formula & space group & system & lab value & theory & remark & result \\
\hline
K4In4As3P & P1 & - & - & r2SCAN & - & calculated Eg^dir 0.978 eV \\
lanthanum gold sulfide (LaAuS2) & #7 & - & - & optPBE-vdW & - & volume per atom 28.9 Å³/atom \\
NiCuAl4 & P3m1 & - & - & PBEsol & - & E_f -0.18 eV/atom \\
Fe-Pt-Ni compound Fe4Pt3Ni & #139 & - & - & SevenNet-l3i5 (machine-learned potential) & without LO-TO splitting & maximum zone-center phonon frequency (no LO-TO splitting) 272 cm-1 \\
barium titanium ruthenium oxide (Ba4TiRu3O12) & #166 & under 2.5 GPa & - & PBEsol & - & average DOS within approximately ±0.4 eV of the Fermi level 0.453 states/eV per atom; spin polarization ratio near the Fermi energy -13.60 %; largest atomic spin magnetic moment 0.748 Bohr magnetons \\
Co-Sn compound Co7Sn & #225 & - & - & PBEsol & - & largest atomic spin magnetic moment 1.680 Bohr magnetons; VRH Poisson's ratio 0.322; polycrystalline longitudinal elastic wave velocity vl 5.725 km/s; transverse sound velocity vt of the polycrystalline aggregate 2.933 km/s; Debye temperature from elastic constants 434.1 K \\
mercury gallium bromide (HgGaBr4) & #2 & (001)-plane biaxial strain: +4.5% & - & GW (G₀W₀@PBE) & - & calculated bandgap energy 4.26 eV \\
TeSeO4 & P-1 & - & - & B1WC & doubtful: it includes the strain energy of another functional's geometry & energy difference ΔE with respect to the Pmmn ordered configuration -29.58 meV/atom \\
zircon-type scandium vanadate & #141 & (110)-plane biaxial strain: +3% & unstrained ScVO4 (I41/amd): optical gap = 3.49 eV (77 K, lowest band of the luminescence excitation spectrum) & GLLB-SC & - & calculated Eg^dir 4.515 eV \\
Ta-Cu compound Ta9Cu & #65 & at the lattice parameters of V9Cu & - & PBEsol & - & average DOS within approximately ±0.2 eV of the Fermi level 0.803 states/eV per atom \\
Ga4In4As6BiSb & Pm & - & - & r2SCAN & - & density ρ 5.720 g/cc; ⟨dNN⟩ 2.577 angstrom; a-axis lattice constant 7.368 angstrom; unit-cell edge length b 4.254 angstrom; lattice parameter c 14.28 angstrom; conventional unit cell angle β 99.93 deg \\
magnesium tetraboride (MgB4) & #62 & (001)-plane biaxial strain: +3.6% & - & HSE06 & - & calculated bandgap energy 0.51 eV \\
ordered Cd0.6Hg0.4Se0.8Te0.2 & #44 & - & - & r2SCAN & - & G_Hill 14.35 GPa; aggregate Young's modulus Y (VRH) 39.13 GPa; VRH Poisson's ratio 0.363; polycrystalline longitudinal elastic wave velocity vl 3.213 km/s; transverse sound velocity vt of the polycrystalline aggregate 1.488 km/s \\
ordered In0.75Ga0.25Te0.25S0.75 & #6 & (001)-plane biaxial strain: +0.5% & - & r2SCAN & - & calculated Eg^dir 1.657 eV \\
zirconium dodecaboride (ZrB12) & #225 & (001)-plane biaxial strain: +1% & - & r2SCAN & - & average DOS within approximately ±0.4 eV of the Fermi level 0.097 states/eV per atom; energy relative to the unstrained structure 2.566 meV/atom; mean in-plane stress σ∥ (positive = tensile) 5.219 GPa \\
Mo-Ag compound Mo3Ag & #223 & at the lattice parameters of Mo3Ir & - & LDA & - & average DOS within approximately ±0.2 eV of the Fermi level 0.775 states/eV per atom \\